compound & space group & case & functional & remark & result & experimental value \\
\hline
nickel disulphide (NiS2) & P-3m1, no. 164 & - & BEEF-vdW & - & formation energy -0.23 eV/atom & NiS2 (Pa-3): formation enthalpy = -34 kcal/mol (298 K) \\
BiSbS4 & P-1, no. 2 & - & evGW@r2SCAN & doubtful: the step to a band edge, which was taken from another method's bands, may not hold here & theoretical band-gap energy 1.22 eV & - \\
Be2Cd3SSe4 & I-4m2, no. 119 & - & GW (G₀W₀@r2SCAN) & - & theoretical min. direct gap 2.185 eV & - \\
NiPtCu3 & Imm2 & - & EAM (force field) & - & mean atomic volume 11.8 Å^3/atom & - \\
Ge2Se5 & C2/m, no. 12 & - & DFT-HSE06 & - & theoretical band-gap energy 1.55 eV & - \\
Lu2Mo2C3 & C2/m, no. 12 & (001) biaxial strain, ε = +0.75% & WC & - & average DOS within approximately ±0.2 eV of the Fermi level 0.318 states/eV per atom & - \\
C4Cl3CoO4Ge & R3 & - & HSE06+D3 & - & theoretical band-gap energy 4.67 eV & - \\
Eu2H3I & P-3m1 & - & mTASK & - & magnetic moment 2.33 μ_B/atom & - \\
La2NiO4 & I4/mmm, no. 139 & uniaxial strain ε = +4.5% along [001] & DFT-PBEsol & not the ground state; doubtful & mean atomic volume 13.1 Å^3/atom & unstrained La2NiO4 (I4/mmm): volume = 13.52 Å³/atom (diffraction) \\
Si3Ge5 & R3m, no. 160 & (0001) biaxial strain, ε = +1.5% & GW (G₀W₀@r2SCAN) & - & theoretical min. direct gap 0.949 eV & - \\
C15 PuNi2 & - & - & DFT (LDA) & - & formation energy -0.39 eV/atom & - \\
In3PAs2 & Cm, no. 8 & - & BLYP & doubtful: it includes the strain energy of another functional's geometry & total energy with respect to the Pm configuration with 44% unlike-atom pairs 1.702 meV per atom & - \\
CsK2TlCl4 & P2/m, no. 10 & - & PET-OMat-S (machine-learned potential) & - & min. optical phonon freq. at Γ (imag. as negative) 26.08 1/cm & - \\
Cs4CdAs2 & R-3m, no. 166 & - & DFT-PBEsol & without LO-TO splitting & maximum zone-center phonon frequency (no LO-TO splitting) 253 1/cm & - \\
lanthanum monophosphide (LaP) & Pm-3m, no. 221 & - & MS0 & - & mean atomic volume 24.1 Å^3/atom & LaP (Fm-3m): volume = 27.34 Å³/atom (diffraction) \\
Ca2Si3O8 & C2/m & +1% biaxial strain in the (001) plane, other dimensions held & DFT-HSE06 & - & strong-absorption edge at α = 10 × 10⁴ cm⁻¹ 7.923 eV; reflectance R at λ = 589 nm 6.665 %; refractive index at a wavelength of 589 nm 1.696; k at 589 nm 0.000; refractive index at a wavelength of 193 nm 1.882; k at 193 nm 0.003 & - \\
BaRhSbO6 & P-31c & - & DFT-PBEsol & - & formation energy -1.62 eV/atom & - \\
C15 HfNi2 & Fd-3m & - & DFT-r2SCAN & - & average DOS within approximately ±0.2 eV of the Fermi level 0.559 states/eV per atom & - \\
Y4Ni2ZnGa & R-3m, no. 166 & - & PET-OMat-S (machine-learned potential) & - & formation energy -0.41 eV/atom & - \\
Fe2Pd3Ni3 & Pm, no. 6 & (001) biaxial strain, ε = -1.5% & PBEsol+DMFT & - & long-time d-shell moment in the paramagnet (maximum over sites) 2.455 μ_B; instantaneous d-shell moment (maximum over sites) 2.727 μ_B & - \\
Tl2MnSnTe4 & I-42m & - & DFT-HSE06 & - & mean atomic volume 33.4 Å^3/atom & volume = 31.72 Å³/atom (175 K, diffraction) \\
BaSr4Ca4 & I4/mmm, no. 139 & - & DFT-PBEsol & - & average DOS within approximately ±0.2 eV of the Fermi level 1.243 states/eV per atom; G_VRH 7.40 GPa; Hill-averaged Young's modulus 18.89 GPa; C11 28.34 GPa; C12 1.65 GPa; C13 12.13 GPa & - \\
PtPd3P & C2/m, no. 12 & - & optB86b-vdW & - & mean atomic volume 15.2 Å^3/atom & - \\
CeFeC2 & Cc, no. 9 & - & DFT-HSE06 & - & theoretical min. direct gap 0.523 eV & - \\